We ran LAK on In2P6Sc3Y (space group C2/m, No. 12) and found that its near-Fermi-level density of states (DOS, window half-width ≈ 0.4 eV) is 0.085 states/eV per atom.
When a neutral Se-on-Te antisite in a sheet of Ga2TeSe (36-atom cell, from the pure elements) is calculated with PBEsol (remark: doubtful: it includes the strain energy of another functional's geometry), the formation energy is -0.52 eV.
When a Mn substitutional (MnAl) in hcp aluminum (substitution level 1/48) is calculated with LDA, the near-Fermi-level density of states (DOS, window half-width ≈ 0.4 eV) is 0.432 states/eV per atom, the spin polarization around the Fermi energy is -4.12 %, the net μ_spin per cell is 1.935 μB and the maximum site-projected spin moment is 2.038 μB.
We ran PBEsol on Si incorporated on the Ge sublattice (SiGe) in Ge2Pd2Sr (space group I4/mmm, No. 139) (substitution level 1/10) and found that its substitutional energy is -0.14 eV.
We ran HSE06 on a sheet of Sn3S2Se4 and found that its E_vac − E_CBM is 5.02 eV.
When MgZn2S2Se (space group P3m1) is calculated with HSE06@PBE, the theoretical band-gap energy is 2.65 eV.
We ran PBE on Sn6V6Y (space group P6/mmm, No. 191) and found that its average volume per atom is 18.7 A^3/atom.
When Zn incorporated on the Ga sublattice (ZnGa) (site 1 of 3) in ordered Ga0.6Al0.4As (space group Cm, No. 8) (substitution level 1/9) is calculated with r2SCAN (remark: doubtful), the substitutional energy is 0.78 eV.
When As2In3Sb (space group P3m1, No. 156) is calculated with PET-OMAD-S (machine-learned potential), the formation energy from the elements is -0.14 eV/atom.
When vacancy-ordered double perovskite rubidium hexachloroplatinate is calculated with PBEsol, the formation energy from the elements is -1.31 eV/atom. As measured, it has a formation enthalpy of -1245.6 kJ/mol (298 K).
We ran r2SCAN on Ta2O5 (space group Cmmm) and found that its theoretical direct band gap is 3.212 eV. Measurements on Ta2O5 (Amm2) find a band gap of 4.0 eV (powder, diffuse reflectance).
When MgGeO3 (space group C2/m) is calculated with rigid-ion Morse (force field), the average volume per atom is 11.1 A^3/atom. Measurements on MgGeO3 (C2/c) find a volume of 10.88 Å³/atom (293 K, diffraction).
We ran SCAN on a sheet of CdCl2 (space group R-3m) (3 layers) (remark: doubtful) and found that its direction-averaged hole mass mh (harmonic mean) is 1.111 m_e.
When a two-dimensional (2D) nanosheet of Br5INa2Re is calculated with PBE, the E_vac − E_VBM is 6.16 eV.
When BaNbO6SrTi (space group F-43m, No. 216) is calculated with MACE-MPA-0 (machine-learned potential), the K0 is 162 GPa.
We ran PBEsol on the (11-20) surface of α-CTa2 (space group P-3m1) (6.2 Å film) and found that its WF is 3.68 eV.
We ran PBE on a two-dimensional (2D) nanosheet of HfSSe2SnTe (remark: doubtful) and found that its WF is 5.55 eV.
We ran LDA on the neutral P vacancy (VP) in boron phosphide (BP) (space group I-4m2, No. 119) (32-atom supercell at +1.6% equibiaxial strain parallel to (001), P-rich growth conditions) (remark: doubtful: it includes the strain energy of another functional's geometry) and found that its formation energy is 6.09 eV.
We ran r2SCAN on the (110) B11 AgTi surface (space group P4/nmm, No. 129) (thickness t = 6.1 Å) and found that its near-Fermi-level density of states (DOS, window half-width ≈ 0.2 eV) is 1.169 states/eV per atom.
We ran HSE06 on Ag3CuIn4S8 (space group Pm, No. 6) (remark: doubtful: the step to a band edge, which was taken from another method's bands, may not hold here) and found that its theoretical band-gap energy is 0.00 eV.
When the (110) AlCo2Fe surface (space group P4/mmm, No. 123) (thickness t = 8.1 Å) is calculated with PBE, the surface energy per unit area is 2.16 J/m².
We ran PBE on ordered PtGe0.25Si0.75 (space group Pm, No. 6) and found that its near-Fermi-level density of states (DOS, window half-width ≈ 0.4 eV) is 0.263 states/eV per atom.
We ran PBEsol on B1 cadmium selenide and found that its theoretical band-gap energy is 0.00 eV. As measured, CdSe (hexagonal (α)) has a band gap of 1.7 eV (direct).
When the (10-10) rhombohedral copper scandium oxide surface (thickness t = 4.6 Å) is calculated with PBE, the WF is 4.33 eV.
We ran PBE on Sb incorporated on the Ge sublattice (SbGe) (site 3 of 3) in ordered Ge0.375Si0.625 (space group R3m, No. 160) (substitution level 1/12) and found that its substitutional energy is 0.96 eV.
When Si incorporated on the C sublattice (SiC) (site 1 of 2) in CHfMo (space group P31m, No. 157) (substitution level 1/9) is calculated with vdW-DF (remark: doubtful: it includes the strain energy of another functional's geometry), the substitutional energy is 2.62 eV.
When a neutral Li interstitial defect (Li_{i}) in O8ScTa2Y (space group P2, No. 3) (24-atom supercell, referenced to the pure elements) is calculated with MACE-MPA-0 (machine-learned potential), the formation energy is -0.27 eV.
When the (110) inverse Heusler AlCoMn2 surface (thickness t = 4.0 Å) is calculated with MACE-MPA-0 (machine-learned potential), the surface energy per unit area is 1.93 J/m².
We ran PBE on Al2BiGa5O12 (space group R3, No. 146) and found that its average volume per atom is 10.5 A^3/atom.
When Cu2SnBi (space group P-6m2) is calculated with PBE, the a-axis lattice constant is 4.323 Å and the lattice parameter c is 5.147 Å.
We ran r2SCAN on the (001) ordered Sn0.25Si0.75 surface (space group Cmcm, No. 63) (slab thickness 6.0 Å, H-passivated) and found that its E_vac − E_VBM is 4.94 eV.
We ran LDA on TiVC2 (space group R-3m) and found that its near-Fermi-level density of states (DOS, window half-width ≈ 0.4 eV) is 0.397 states/eV per atom.